Calculated properties

As1 Nd1 Se1 (space group Amm2) by r2SCAN+rVV10 => volume per atom 24.4 Å³ per atom
Hg1 Te1 (space group F4̄3m) by DFT (r2SCAN) => calculated Eg 0.00 eV; vs expt.: band gap = 0 eV (a semimetal, at an unstated temperature)
Ga2 Ge1 Te1 (space group Pmn2₁) by QSGW with the vertex => fundamental gap from vertex-corrected quasiparticle self-consistent GW 0.59 eV, vertex-corrected QSGW direct band gap 0.62 eV
Ga2 O7 Pt2 (space group C2/m) by hybrid DFT (HSE06) => calculated Eg^dir 3.55 eV
Al1 O4 Sc2 (space group Fd3̄m) by DFT (r2SCAN) => crystallographic density Dx 3.85 g/cm^3, energy relative to competing phases 153 meV per atom, atomization energy per atom 6.68 eV atom⁻¹, DOS at EF 0.23 per eV per atom
Mo1 O3 (space group Ama2) by r2SCAN+rVV10 => shear modulus of elasticity 50 GPa, Young modulus 119 GPa
Cs2AgTaTe4 (space group Fddd) by DFT (r2SCAN) => volume per atom 42.4 Å³ per atom
As3 N1 Nb4 (space group P6₃/mmc), spin-orbit: if heavy by DFT (r2SCAN) => ωln 17.8 meV, clean-limit London penetration depth (r2SCAN, with any spin-orbit correction) 88 nm, clean-limit coherence length (r2SCAN, with any SOC correction) 398 nm, r2SCAN Fermi-surface spread of the superconducting gap Δk, including any spin-orbit correction 104 %, product λ⟨ω²⟩ of EPC constant and mean square phonon frequency in r2SCAN, with any SOC correction 293 meV²
O8 Pb1 Sn3 (space group P2/m) by r2SCAN+rVV10 => crystallographic density Dx 7.67 g/cm^3, energy relative to competing phases 12 meV per atom, atomization energy per atom 4.73 eV atom⁻¹
ZrPtBe (space group Pnma) by r2SCAN, for the best-conducting or the mean polarisation (remark: above a zero of ε1 at 0.89 eV that is too damped to count) => lowest plasmon energy for the most conductive or the average polarisation 17.76 eV
Ca1 O4 Ru1 (space group Pbcn) by DFT (r2SCAN) => shear modulus of elasticity 22 GPa, Young modulus 61 GPa
As1 H1 Mg2 (space group I4̄2d) by DFT (r2SCAN) => crystallographic density Dx 2.69 g/cm^3, energy relative to competing phases 321 meV per atom, atomization energy per atom 2.43 eV atom⁻¹